Simulation summary

| crystal | space group | system | functional | remark | result | measured |
|---|---|---|---|---|---|---|
| rutile germanium(IV) oxide | - | substitutional P on the O site (P_O), P doping level: 6.25% | DFT-LDA | doubtful | calculated largest spacing between adjacent energy levels near the Fermi level 0.548 eV | undoped GeO2 (rutile, P42/mnm): band gap = 4.68 eV (10 K, optical absorption) |
| monoclinic Al2InN3 | #8 | neutral In-site vacancy (V_In) (site 1 of 2), periodic cell with 36 atoms | HSE06 hybrid DFT | - | calculated largest spacing between adjacent energy levels near the Fermi level 0.729 eV; calculated energy gap between occupied and unoccupied states 0.383 eV; net magnetic moment of the simulation cell (spin only) 3 μ_B; largest local spin magnetic moment μ_spin 0.519 μ_B | - |
| CuInGeS4 | I-4 | neutral S-on-Ge antisite, 35-atom cell | GGA-PBE | doubtful | calculated largest spacing between adjacent energy levels near the Fermi level 0.687 eV | - |
| monoclinic Al6N5P | #8 | - | GGA-PBE | - | calculated largest spacing between adjacent energy levels near the Fermi level 0.596 eV; calculated energy gap between occupied and unoccupied states 0.596 eV | - |
| orthorhombic titanium(IV) oxide (TiO2) | #62 | - | B3LYP | - | calculated largest spacing between adjacent energy levels near the Fermi level 4.750 eV; calculated energy gap between occupied and unoccupied states 4.750 eV | TiO2 (phase not stated): band gap = 3.0 eV (bulk) |
| CdHgSTe | R3m | neutral Cd interstitial, 28-atom cell | PBE+D3 | - | calculated largest spacing between adjacent energy levels near the Fermi level 0.311 eV; calculated energy gap between occupied and unoccupied states 0.311 eV | - |
| monoclinic Al2GaN4Sc | #6 | substitutional C on the N site (C_N) (next to 3 Al and 1 Sc), (010) biaxial strain ε = +3% (a {11-20} plane of the underlying hexagonal structure), substituted fraction 1/16 | PBE0 | doubtful | calculated largest spacing between adjacent energy levels near the Fermi level 2.674 eV | - |
| tetragonal cadmium aluminum sulfide (CdAl2S4) | #141 | substitutional In on the Cd site (In_Cd), substitution level 1/4 | DFT-LDA | - | calculated largest spacing between adjacent energy levels near the Fermi level 1.818 eV; calculated energy gap between occupied and unoccupied states 0.000 eV | undoped CdAl2S4 (I-4): band gap = 3.82 eV (single crystal, 295 K, transmittance and reflectance) |
| cubic Ba3S4Sr | #221 | neutral Sr self-interstitial (Sr_i), periodic cell with 32 atoms | WC | doubtful: the moment doesn't fit the electron count, so bands are partly filled on this k-mesh | calculated largest spacing between adjacent energy levels near the Fermi level 2.245 eV; calculated energy gap between occupied and unoccupied states 0.000 eV | - |
| rhombohedral AlBi2O6Sc | #146 | - | DFT-LDA | - | calculated largest spacing between adjacent energy levels near the Fermi level 2.908 eV; calculated energy gap between occupied and unoccupied states 2.908 eV | - |
| rhombohedral Ge3Si | #166 | - | HSE06@PBE | - | calculated largest spacing between adjacent energy levels near the Fermi level 0.817 eV; calculated energy gap between occupied and unoccupied states 0.817 eV | - |
| BrGaS | - | free-standing 2D crystal | HSE06 hybrid DFT | - | calculated largest spacing between adjacent energy levels near the Fermi level 2.369 eV; calculated energy gap between occupied and unoccupied states 2.369 eV | - |